compound & symmetry & case & method & remark & result & measured \\
\hline
InB3P3As & P3m1 & - & r2SCAN & - & volume per atom 15.6 Å^3/atom & - \\
La2YMoO6 & P1 & - & WC & not the ground state & maximum local spin moment 2.342 Bohr magnetons & - \\
zircon-type LuVO4 & I41/amd & +0.8% biaxial strain in the (001) plane & HSE06 & - & calculated smallest direct gap 4.602 eV; strain energy 1.292 meV per atom; mean in-plane stress σ_∥ (positive = tensile) 1.991 GPa & unstrained LuVO4 (I41/amd): band gap 3.79 eV (normal-incidence reflectance maximum) \\
ordered HfTeSe2.5S1.5 & P1 & - & RS-DDH & - & calculated bandgap energy 1.00 eV & - \\
V2Ni3 & I4/mmm & same cell size and shape as V2Pd3 & PBEsol & without LO-TO splitting & highest Γ-point phonon frequency 187 cm⁻¹ & - \\
SrCo2In2 & I4/mmm & - & HSE06 & - & formation energy per atom 0.33 eV atom⁻¹ & - \\
LuAgOS & Cmme & - & SevenNet-0 (machine-learned potential) & - & lowest zone-centre optic mode frequency (negative when imaginary) -28.47 cm⁻¹ & - \\
BeZnGe2As4 & I-4 & - & WC & - & formation energy per atom -0.14 eV atom⁻¹ & - \\
FeCo5Te6 & R-3 & - & PBEsol & - & calculated bandgap energy 0.00 eV & - \\
ZrP2O6F2 & P-3m1 & +2% biaxial strain in the (0001) plane & SevenNet-0+D3(BJ) (machine-learned potential) & - & lowest zone-centre optic mode frequency (negative when imaginary) 52.94 cm⁻¹ & - \\
MgCu & P4/mmm & same cell size and shape as MgNi & HSE06 & - & density of electronic states g(E) within roughly 0.2 eV on either side of the Fermi level 0.233 states/eV per atom; average v_F 13.82 10⁵ m/s & - \\
YTiHfIr2 & I-4m2 & - & PBEsol & - & volume per atom 20.0 Å^3/atom & - \\
Ni2In3 & P-3m1 & +1% biaxial strain parallel to (11-20) & r2SCAN & - & lowest zone-centre optic mode frequency (negative when imaginary) 108.6 cm⁻¹ & - \\
diniobium pentoxide & Pmmn & - & PBEsol & doubtful: it includes the strain energy of another functional's geometry & formation energy per atom -2.69 eV atom⁻¹ & Nb2O5 (phase not stated): formation enthalpy -1945.4 kJ/mol \\
In3AuSb4 & I-42m & - & r2SCAN & - & volume per atom 33.7 Å^3/atom & - \\
RhCu2Al2 & P3m1 & - & LDA & - & calculated bandgap energy 0.00 eV & - \\